DFT results

YThMn4 [F-43m] by DFT-r2SCAN → D_calc 7.45 g cm⁻³, atomisation energy per atom 3.88 eV/atom, density of states at the Fermi level 0.68 per eV per atom
Ru2SiP [Pmn2_1] by DFT-r2SCAN → net magnetization 0.00 μB per atom
La2Pt6Au [R-3m] by DFT-r2SCAN → atomic volume 19.4 A^3/atom
TiAl2Ge [I-4m2], no spin by DFT-r2SCAN → shear modulus G 84 GPa, Young's modulus 203 GPa
UPt2Si2 [P4/nmm] by DFT-r2SCAN → atomic volume 17.5 A^3/atom [observed: volume = 17.07 Å³/atom (diffraction)]
KLiSi2O5 [P2_1] by DFT-PBEsol → formation energy per atom -2.63 eV/atom
ilmenite-type TlSbO3 [R-3] by G0W0 from r²SCAN (with r²SCAN's spin-orbit coupling added) → calculated direct QP gap (G₀W₀+SOC) 4.38 eV, calculated G₀W₀+SOC gap difference Eg(direct) − Eg(fundamental) 0.29 eV
Ti3Ta2N6 [C2/m] by DFT-r2SCAN → atomic volume 10.4 A^3/atom